When Tl2HgSnSe4 (I-42m) is measured, the band gap is 1.26 eV.
Task: estimate the HSE06 result for Tl2HgSnSe4 (I-42m).
Answer: calculated direct band gap 1.13 eV

Q: What does r2SCAN give for KLiTe (P4/nmm)?
A: The calculated direct band gap is 3.09 eV.

Task: estimate the HSE06 result for LiBeAs (P4/nmm).
Answer: calculated direct band gap 1.92 eV and calculated band gap in the presence of spin-orbit coupling 1.47 eV

Q: What does r2SCAN+rVV10 give for TlLuTe2 (R-3m)?
A: The calculated direct band gap is 1.79 eV.

Task: estimate the HSE06 result for O3-NaScO2 (R-3m).
Answer: calculated direct band gap 6.54 eV

Task: estimate the HSE06 result for FeOCl-type TiNBr.
Answer: calculated direct band gap 1.60 eV